Simulation summary

With DFT (PBEsol), we obtain for IrTi<sub>3</sub>Zr<sub>2</sub> (space group R-3m, #166) a bulk resistivity at room temperature of 46.1 micro-ohm cm.
Calculations on Mo<sub>4</sub>GeSi<sub>7</sub> (space group Pmm2, #25) with r2SCAN meta-GGA yield a bulk resistivity at room temperature of 17.1 micro-ohm cm.
With r2SCAN meta-GGA, we obtain for LaGe<sub>2</sub>Al<sub>2</sub> (space group I4/mmm, #139) a bulk resistivity at room temperature of 43.9 micro-ohm cm.
Calculations on W<sub>3</sub>NbCN<sub>3</sub> (space group Amm2, #38) with DFT (PBEsol) yield a bulk resistivity at room temperature of 24.0 micro-ohm cm.
Calculations on InV<sub>2</sub> (space group I4/mmm, #139) (uniaxial ε_[001] = +3%, ε<sub>⊥</sub> = 0) with r2SCAN meta-GGA yield a bulk resistivity at room temperature of 17.7 micro-ohm cm.
With DFT (PBEsol), we obtain for β-tin a bulk resistivity at room temperature of 9.8 micro-ohm cm. Experimentally, it has a resistivity of 11 μΩ cm (β (white tin), 273 K).
Calculations on Ti<sub>4</sub>C<sub>3</sub> (space group I4/mmm, #139) with DFT (PBEsol) yield a bulk resistivity at room temperature of 29.6 micro-ohm cm.
Calculations on Al<sub>3</sub>Ru (space group P-3m1, #164) with r2SCAN meta-GGA yield a bulk resistivity at room temperature of 13.1 micro-ohm cm.
With r2SCAN meta-GGA, we obtain for ZrTa<sub>5</sub>CN<sub>2</sub> (space group P3m1, #156) a bulk resistivity at room temperature of 20.9 micro-ohm cm.
Calculations on Al<sub>2</sub>RhPt (space group I-4m2, #119) (cell parameters taken from PtNiAl<sub>2</sub>) with DFT (PBEsol) yield a bulk resistivity at room temperature of 15.1 micro-ohm cm.
Calculations on RhIr2Al4 (space group R-3m) with DFT (PBEsol) yield a bulk resistivity at room temperature of 12.9 micro-ohm cm.
With r2SCAN meta-GGA, we obtain for CuPt<sub>5</sub> (space group P4/mmm, #123) (cell parameters taken from Au<sub>5</sub>Cu) a bulk resistivity at room temperature of 30.4 micro-ohm cm.
Calculations on rutile ruthenium(IV) oxide with DFT (PBEsol) yield a bulk resistivity at room temperature of 39.1 micro-ohm cm. Measurements on RuO2 (P42/mnm) find a resistivity of 36.1 μΩ cm (single crystal, 300 K).
With DFT (PBEsol), we obtain for GaRhV<sub>6</sub> (space group Pm-3, #200) a bulk resistivity at room temperature of 103.8 micro-ohm cm.
Calculations on ZnNiPt<sub>2</sub> (space group Cmmm, #65) with DFT (PBEsol) yield a bulk resistivity at room temperature of 9.1 micro-ohm cm.
Calculations on Ag<sub>5</sub>Sr (space group F-43m, #216) (cell parameters taken from LaAg<sub>5</sub>) with r2SCAN meta-GGA yield a bulk resistivity at room temperature of 17.9 micro-ohm cm.
Calculations on LaZnGa (space group Ima2) with r2SCAN meta-GGA yield a bulk resistivity at room temperature of 71.4 micro-ohm cm.
With r2SCAN meta-GGA, we obtain for ZnPd<sub>5</sub>Nb (space group P4/mmm, #123) a bulk resistivity at room temperature of 7.8 micro-ohm cm.
Calculations on ScLaSbTe (space group R3m, #160) with DFT (PBEsol) yield a bulk resistivity at room temperature of 21.9 micro-ohm cm.
Calculations on MoTi<sub>2</sub>HfN<sub>4</sub> (space group P3m1, #156) with DFT (PBEsol) yield a bulk resistivity at room temperature of 73.2 micro-ohm cm.
With DFT (PBEsol), we obtain for PtPdAgZn (space group Pmmm) a bulk resistivity at room temperature of 5.8 micro-ohm cm.
Calculations on AlZnNiZr (space group P-3m1, #164) with DFT (PBEsol) yield a bulk resistivity at room temperature of 56.3 micro-ohm cm.
With r2SCAN meta-GGA, we obtain for CaHfNbIr2 (space group I-4m2) (on the lattice of CaTiNbIr2) a bulk resistivity at room temperature of 23.1 micro-ohm cm.
With DFT (PBEsol), we obtain for Ir2NiCoAl4 (space group Cmmm) a bulk resistivity at room temperature of 12.5 micro-ohm cm.